DFT results

intermetallic MoRh2 in Cmcm, #63; GGA-PBEsol (remark: without LO-TO splitting); ω_max(Γ): 248 cm-1
In2GaTeSe2 in P3m1, #156, +1.6% [11-20] uniaxial strain; r2SCAN+D3(BJ) (remark: without LO-TO splitting); ω_max(Γ): 257 cm-1
strontium iridium hydride (Sr2IrH5) in I4mm, #107; r²SCAN (remark: without LO-TO splitting); ω_max(Γ): 1989 cm-1
YTaAl4 in F-43m; PET-MAD-S 1.6 (machine-learned potential) (remark: without LO-TO splitting); ω_max(Γ): 498 cm-1
ZrSeTe in P63mc, #186; rVV10 (remark: without LO-TO splitting); ω_max(Γ): 224 cm-1
Mg2Cd4TeSSe4 in C2/m, #12, -2.25% (001) biaxial strain; SevenNet-l3i5 (machine-learned potential) (remark: without LO-TO splitting); ω_max(Γ): 240 cm-1
LiBaScP2 in I-4m2; MACE-MPA-0 (machine-learned potential) (remark: without LO-TO splitting); ω_max(Γ): 370 cm-1
lead telluride (PbTe) in P63/mmc, #194, -2.4% (11-20) biaxial strain; rev-vdW-DF2 (remark: without LO-TO splitting); ω_max(Γ): 106 cm-1; vs observed: unstrained PbTe (rocksalt, Fm-3m): highest zone-centre phonon = 31.46 cm⁻¹ (296 K, inelastic neutron scattering)
intermetallic Ni5Al3 in Cmmm, #65, (100) in-plane biaxial strain of +2%, no out-of-plane cell relaxation; EAM (force field) (remark: without LO-TO splitting); ω_max(Γ): 384 cm-1
ScAl2N3 in Imm2; PET-OMat-S (machine-learned potential) (remark: without LO-TO splitting); ω_max(Γ): 665 cm-1
intermetallic MoIr in P4/mmm, #123; GGA-PBEsol (remark: without LO-TO splitting); ω_max(Γ): 171 cm-1
lithium tin gallium fluoride (LiSnGaF6) in P312, #149; GGA-PBEsol (remark: without LO-TO splitting); ω_max(Γ): 512 cm-1
AgCu2SbTe4 in I-42m, +1.5% biaxial strain in the (110) plane; GGA-PBEsol (remark: without LO-TO splitting); ω_max(Γ): 180 cm-1
L12 TiAl3, strained +1.5% in shear between [110] and [001]; HSE (remark: without LO-TO splitting); ω_max(Γ): 358 cm-1
zinc-blende BP in F-43m, #216; PBEsol+D3(BJ) (remark: without LO-TO splitting); ω_max(Γ): 828 cm-1; vs observed: highest zone-centre phonon = 794 cm⁻¹ (zinc blende, 300 K, Raman scattering)
molybdenum selenide (MoSe3) in Pnma, #62; rVV10 (remark: without LO-TO splitting); ω_max(Γ): 348 cm-1